First-principles data

## RuCu3Al4 (#123), Si replacing Al (SiAl), substitution level 1/16
r2SCAN results
substitution energy E_sub: 0.86 eV

## Pt2SnBi, film, in (001) orientation,, approximately 15 Å in thickness, {10-10}-oriented in the parent hexagonal frame, arsenic in place of the outermost bismuth
N12 results
remark: doubtful
density of states within about 0.2 eV of the Fermi energy: 0.527 states/eV per atom

## YCoSb2 (#129)
PBEsol+SOC results
net spin moment: 0.22 μB per atom

## CsRbTlSb (010) (#44), 12.4 Å thick film
PBEsol results
ionization potential: 1.98 eV

## YbOBr (ytterbium oxybromide) (#129), isolated sheet, 2L
r²SCAN+D3(BJ) results
remark: 4f levels left out
ionization potential: 7.55 eV

## Mg3BN3 (magnesium boron nitride) (#123), Be replacing B (BeB), substitution level 1/8
PBEsol results
substitution energy E_sub: 0.75 eV

## Mn2Al3Si2 (010) (#8), 7.5 Å thick film
PBEsol results
mean NN distance: 2.420 angstrom
vertical distance between the film's topmost and bottommost nuclei: 6.813 angstrom
shortest interatomic contact: 2.334 angstrom

## Ti5Pd (100) (#65), 4.4 Å thick film
r2SCAN results
electron work function: 4.04 eV

## MgTlO6I (P312), (11-20) surface, 10.4 Å film
PBEsol results
surface energy σ: 1.12 J/m^2

## K2NiF4-type dicalcium silicate, Sb replacing Ca (SbCa), substitution level 1/10
B3PW91 results
total spin moment ms of the cell: 1 Bohr magnetons
maximum site-projected spin moment: 0.523 Bohr magnetons

## Zr5Mo (#123)
r2SCAN results
average volume per atom: 21.8 Å³/atom

## ScHf5N5 (#2), S replacing N (SN) (site 1 of 3), substitution level 1/15
BEEF-vdW results
density of states within about 0.4 eV of the Fermi energy: 0.346 states/eV per atom

## GdS2 (gadolinium disulfide) (#14), (001) facet, 3.9 Å thick film
PBEsol+SOC results
net spin moment: 2.32 μB per atom

## Rh8Pd (I4/mmm), (100) surface, 8.0 Å film
r²SCAN+rVV10 results
remark: doubtful: it includes the strain energy of another functional's geometry
surface energy σ: 2.96 J/m^2

## La5InSe4 (100) (#87), 9.7 Å thick film
BEEF-vdW results
electron work function: 3.03 eV

## Bi2Sb2SeTe5 (#12), neutral vacant Bi site (VBi), 30-site supercell, all Δμ = 0 relative to the elemental phases
optB88-vdW results
remark: doubtful: it includes the strain energy of another functional's geometry
energy of formation: 2.56 eV

## Mg3Zn5O8 (#160), neutral vacant O site (VO) (site 3 of 8), 48-site supercell, all Δμ = 0 relative to the elemental phases
MACE-MPA-0 (machine-learned potential) results
energy of formation: 6.67 eV

## ZnPbSe2 (P4/mmm)
r2SCAN results
average volume per atom: 24.6 Å³/atom

## W3RhB3 (#63), neutral antisite W on the Rh sublattice (WRh), 42-site supercell
HSE06 results
density of states within about 0.4 eV of the Fermi energy: 0.298 states/eV per atom

## SrPtWO6 (P312)
HSE06 results
remark: doubtful
conduction-band effective mass: 2.48 m_e

## Sc7BCl12 (#148), Ti replacing Sc (TiSc) (next to 6 Cl), substitution level 1/14
r²SCAN+D3(BJ)-ATM results
remark: doubtful: the cells may be in different spin or electronic states, so their differences needn't come from the stated change
substitution energy E_sub: 1.05 eV

## Hf5Si3 (#193), Ni replacing Si (NiSi), substitution level 1/12
r2SCAN results
substitution energy E_sub: 1.58 eV

## Ga2InB3AsSb5 (#25)
BEEF-vdW results
remark: doubtful: it includes the strain energy of another functional's geometry
enthalpy of formation: 0.31 eV atom⁻¹

## CaSnO3 (calcium stannate) (#62), (100) facet, 5.7 Å thick film
HISS+SOC results
ionization potential: 7.29 eV
measured: CaSnO3 (Pnma): ionisation energy 8.207 eV (film, 17 nm, in situ UPS)